Lattice constant a, by material and method

tetragonal MoB: calculated: r²SCAN 3.115 Å; PBE 3.123 Å; PBEsol 3.104 Å; LDA 3.089 Å | experiment: 3.105 Å (diffraction); 3.11 Å (α, MoB type); 3.103 Å (B_g (MoB type))
beta1-NiZn: calculated: PBEsol 2.669 Å; r²SCAN 2.699 Å | experiment: 2.751 Å (tetragonal)
CaCuP (P63/mmc): calculated: r²SCAN 4.013 Å; PBE 4.042 Å; LDA 3.948 Å; PBEsol 3.979 Å | experiment: 4.06 Å (powder XRD)
EuIn2Ir4Ge4 (I-42m): calculated: PBE+U 7.01 Å; PBEsol 6.901 Å | experiment: 6.902 Å
hexagonal UPt3: calculated: PBEsol 5.67 Å | experiment: 5.753 Å (X-ray powder diffractometry); 5.8 Å (hexagonal close-packed); 5.761 Å (hexagonal MgCd3-type, X-ray diffraction); 5.764 Å (hexagonal MgCd3-type)
LaI (P63/mmc): calculated: PBE 3.977 Å; PBEsol 3.908 Å; r²SCAN 3.975 Å | experiment: 3.929 Å (diffraction)
double perovskite Ba2YNbO6: calculated: PBE 8.508 Å; r²SCAN 8.459 Å; PBEsol 8.409 Å | experiment: 8.436 Å
tetragonal AgO: calculated: PBEsol 6.754 Å; r²SCAN 6.828 Å | experiment: 6.833 Å (diffraction)
scheelite-type LiScF4: calculated: r²SCAN 4.971 Å; HSE06 4.986 Å | experiment: 4.981 Å (powder X-ray diffraction)
CaN2 (I4/mmm): calculated: PBE 3.614 Å; PBEsol 3.548 Å; r²SCAN 3.578 Å | experiment: 3.575 Å (298 K, powder X-ray diffraction)
C14 Be2Mo (P63/mmc): calculated: r²SCAN 4.439 Å; PBEsol 4.422 Å | experiment: 4.439 Å (hexagonal); 4.448 Å (C14); 4.44 Å (C14); 4.433 Å (MgZn2 type)
TaP (I41md): calculated: r²SCAN 3.322 Å; PBE 3.337 Å; PBEsol 3.311 Å; LDA 3.297 Å | experiment: 3.32 Å (body-centred tetragonal, non-centrosymmetric, single crystal, 300 K, x-ray diffraction)